Task: estimate the hybrid DFT (HSE06) result for CsCuTe (P63/mmc).
Answer: computed energy gap 1.50 eV

Q: What does r2SCAN+U give for WMoO6 (No. 146)?
A: The computed energy gap is 2.69 eV.

Task: estimate the r2SCAN+U result for LiYVWO6 (No. 4).
Answer: computed energy gap 1.11 eV

Q: What does HSEsol give for ZnFeSe2 (No. 160)?
A: The computed energy gap is 2.54 eV.

Task: estimate the r2SCAN+U result for orthorhombic LaCrO3.
Answer: computed energy gap 2.92 eV
Measurements on LaCrO3 (Pnma) find a band gap of 3.21 eV (powder).

Q: What does hybrid DFT (HSE06) give for K4(O2)F2 (No. 12)?
A: The computed energy gap is 4.01 eV.

Q: What does hybrid DFT (HSE06) give for SnGeTeSe (No. 11)?
A: The computed energy gap is 0.59 eV.

Task: estimate the hybrid DFT (HSE06) result for KN3H (No. 1).
Answer: computed energy gap 4.15 eV

Task: estimate the hybrid DFT (HSE06) result for Ga2GeTe (No. 31).
Answer: computed energy gap 0.49 eV

Q: What does DFT (r2SCAN) give for Ba7Th(BO3)6 (R-3)?
A: The computed energy gap is 4.90 eV.

Task: estimate the hybrid DFT (HSE06) result for HgCdAs4 (No. 7).
Answer: computed energy gap 1.27 eV

Q: What does r2SCAN+D4 give for Bi4As4O11S (No. 1)?
A: The computed energy gap is 2.86 eV.

Task: estimate the hybrid DFT (HSE06) result for Sr5CaPb2O8 (No. 121).
Answer: computed energy gap 2.45 eV

Task: estimate the hybrid DFT (HSE06) result for Sb2OSe2 (No. 12).
Answer: computed energy gap 1.42 eV

Task: estimate the r2SCAN+U result for CsFeO4 (No. 62).
Answer: computed energy gap 0.30 eV

Task: estimate the hybrid DFT (HSE06) result for TeO2 (No. 43).
Answer: computed energy gap 4.47 eV
In experiments on TeO2 (P41212), the band gap is 3.58 eV (powder, 295 K, diffuse reflectance).